Computed values

* rhombohedral AgNCO in #148: r²SCAN+D4 calculated widest gap near the Fermi level 3.333 eV, calculated gap between filled and empty levels 3.333 eV
* monoclinic zinc cyanamide (ZnCN2) in #5: HSE06 hybrid DFT calculated widest gap near the Fermi level 4.910 eV, calculated gap between filled and empty levels 4.910 eV [expt.: ZnCN2 (I-42d): band gap 4.32 eV (indirect gap)]
* stannite HgCu2SiTe4 in #121, Mn substitutional on Hg, 1 in 4: HSE06 hybrid DFT calculated widest gap near the Fermi level 0.836 eV, calculated gap between filled and empty levels 0.836 eV, net spin moment of the cell 5 μB, largest spin moment on one atom 4.645 μB
* rhombohedral SnInI3 in #148: HSE06 hybrid DFT calculated widest gap near the Fermi level 1.990 eV, calculated gap between filled and empty levels 1.990 eV
* cubic tetracalcium trialuminate (Ca4Al6O13) in #217, Ga substitutional on Al, 1 in 12: HSE06 hybrid DFT calculated widest gap near the Fermi level 5.470 eV, calculated gap between filled and empty levels 5.470 eV
* monoclinic strontium stannate (SrSnO3) in #11, neutral O monovacancy (site 1 of 3), 30-atom cell: r2SCAN meta-GGA calculated widest gap near the Fermi level 2.441 eV, calculated gap between filled and empty levels 2.441 eV [expt.: SrSnO3 (Pnma): optical gap 3.88 eV (298 K, direct allowed, undoped sample, UV-visible absorption)]
* cubic tribarium silicate (Ba3SiO5) in #215, neutral He at an interstitial site, 36-atom cell: HSE06 hybrid DFT (remark: doubtful: the cells may differ in a second way, such as a distortion that only some of them made, so their differences needn't come from the stated change) calculated widest gap near the Fermi level 4.722 eV, calculated gap between filled and empty levels 4.722 eV
* Sr3Ti2SnO9 in P-3m1, neutral Sr vacancy (site 2 of 2), 30-atom cell: HSE06 hybrid DFT (remark: doubtful: the moment doesn't fit the electron count, so bands are partly filled on this k-mesh) calculated widest gap near the Fermi level 3.413 eV, calculated gap between filled and empty levels 0.000 eV, net spin moment of the cell 1 μB, largest spin moment on one atom 0.220 μB
* PbFCl-type lanthanum fluoride sulfide, P substitutional on S, 1 in 8: r²SCAN+D3(BJ)-ATM (remark: doubtful) calculated widest gap near the Fermi level 0.599 eV [expt.: undoped LaSF (P4/nmm): band gap 2.71 eV (powder, diffuse reflectance)]
* rhombohedral SnCdCl6 in #148, neutral Cd self-interstitial, 32-atom cell: DD-r²SCANH (remark: doubtful) calculated widest gap near the Fermi level 2.660 eV
* monoclinic ordered Hg0.6Zn0.4Se in #8: HISS calculated widest gap near the Fermi level 1.028 eV, calculated gap between filled and empty levels 1.028 eV
* chalcopyrite copper gallium selenide, Tl substitutional on Ga, 25% Tl: HSE06 hybrid DFT calculated widest gap near the Fermi level 0.825 eV, calculated gap between filled and empty levels 0.825 eV [expt.: undoped CuGaSe2 (chalcopyrite, I-42d): band gap 1.7 eV (direct)]
* tetragonal CuPN2 in #122, Al substitutional on Cu, 1 in 8: HSE06 hybrid DFT calculated widest gap near the Fermi level 2.054 eV, calculated gap between filled and empty levels 0.000 eV
* delafossite silver indium oxide, Zn substitutional on In, 1 in 7: HSE06 hybrid DFT (remark: doubtful: the k-mesh, or the interpolation on it, may be too coarse) calculated widest gap near the Fermi level 1.472 eV [expt.: undoped AgInO2 (α, delafossite, R-3m): band gap 1.9 eV]
* triclinic Hf3Lu4O12 in #2: HSE06 hybrid DFT calculated widest gap near the Fermi level 6.178 eV, calculated gap between filled and empty levels 6.178 eV
* CdZn6S7 in R3m, neutral Zn vacancy (site 2 of 6), 42-atom cell: r2SCAN meta-GGA calculated widest gap near the Fermi level 2.112 eV, calculated gap between filled and empty levels 0.000 eV
* cotunnite HfO2 in Pnma, Mg substituting for Hf, 1 in 8: HSE06 hybrid DFT calculated widest gap near the Fermi level 3.507 eV, calculated gap between filled and empty levels 1.183 eV, net spin moment of the cell 2 μB, largest spin moment on one atom 0.522 μB [expt.: undoped HfO2 (amorphous): band gap 5.7 eV (electron energy loss spectroscopy)]
* Mo2VReTe8 in Imm2: r²SCAN+rVV10 calculated widest gap near the Fermi level 0.546 eV, calculated gap between filled and empty levels 0.546 eV
* Ga5Al2As7 in I-4m2, neutral Al vacancy, 28-atom cell: GGA-PBEsol calculated widest gap near the Fermi level 0.497 eV, calculated gap between filled and empty levels 0.000 eV
* orthorhombic ordered Cd0.8Zn0.2Se0.4Te0.6 in #44, neutral Cd monovacancy (site 3 of 4), 30-atom cell: GGA-PBEsol calculated widest gap near the Fermi level 0.540 eV, calculated gap between filled and empty levels 0.000 eV
* B-V2O5 in C2/c, Pt substituting for V, 12.5% Pt: DD-PBE0 calculated widest gap near the Fermi level 1.220 eV, calculated gap between filled and empty levels 0.786 eV, net spin moment of the cell 1 μB, largest spin moment on one atom 0.295 μB [expt.: undoped V2O5 (orthorhombic alpha-V2O5, Pmmn): optical gap 2.47 eV (powder, UV-Vis absorption)]
* ordered W0.5Mo0.5SSe, Br substitutional on Se (next to 2 Mo and 1 W) in a sheet, 1 in 12: HSE06 hybrid DFT calculated widest gap near the Fermi level 1.816 eV, calculated gap between filled and empty levels 0.000 eV
* Fr2LaAgBr6 in Fm-3m, neutral La interstitial, 40-atom cell: HSE06 hybrid DFT calculated widest gap near the Fermi level 2.639 eV, calculated gap between filled and empty levels 0.745 eV, net spin moment of the cell 3 μB, largest spin moment on one atom 0.880 μB
* monoclinic ordered MgSnP1.5As0.5 in #5, Se substitutional on P (site 1 of 2), 1 in 12: r2SCAN meta-GGA calculated widest gap near the Fermi level 1.168 eV, calculated gap between filled and empty levels 0.000 eV